Crystal  Symmetry  Case  expt.  Functional  Remark  Result
stannite Cu₂ZnSnSe₄  -  +4.5% biaxial strain in the (001) plane  -  DFT-PBE  doubtful  strain perpendicular to the (001) plane -5.740 %
bcc Ag  -  -  Ag (Fm-3m): volume 16.87 Å³/atom (diffraction)  SCAN  -  volume 17.1 Å³/atom
Hf₃SiCN₃  P4mm  -  -  PET-OMAD-S (machine-learned potential)  -  lowest optical phonon frequency at Γ (imaginary shown as negative) -327.7 1/cm
HfTa₃  Cmmm  -  -  DFT-PBEsol  -  unit cell dimension a 3.298 angstrom; cell parameter along the b axis 4.732 angstrom; cell parameter along the c axis 9.466 angstrom; ρ 16.22 g/cc; average nearest-neighbour interatomic distance 2.822 angstrom; shortest bond length from Ta to its first coordination sphere 2.801 angstrom
Bi2S3  -  sheet, +2.4% biaxial strain in its plane  -  DFT-PBEsol  without LO-TO splitting  maximum zone-center phonon frequency (no LO-TO splitting) 248 1/cm
ordered NaTa₀.₅Nb₀.₅O₃  P4/mmm  +1.12% shear strain between [001] and [100]  -  DFT-PBE  doubtful  hole conductivity effective mass (directional harmonic mean) 1.637 m_0
Hg4SSe3  P3m1  -2.4% biaxial strain in the (0001) plane  -  Stillinger-Weber (force field)  -  volume 26.6 Å³/atom
chalcopyrite LiInSe₂  I-42d  -  -  DFT-r2SCAN  -  effective mass of electrons 0.25 m_0